## Ag5AtF4 [C2/m]
DFT (r2SCAN) results
astatine electric field gradient (Vzz): -55.0 ×10²¹ V/m²
At-site field-gradient asymmetry parameter: 0.71

## C9H14BrNO [Cc]
r2SCAN+rVV10 results
electron effective mass m*: 3.80 m₀

## Li10Se4S [R-3m]
DFT (r2SCAN) results
average Li Bader charge: 0.88 e
average Se Bader charge: -1.75 e
average S Bader charge: -1.77 e

## ZrMo2O8 [P-3m1]
DFT (r2SCAN) results
atomic volume: 16.7 Å^3/atom
experimental value: ZrMo2O8 (C2/c): volume 13.00 Å³/atom (diffraction)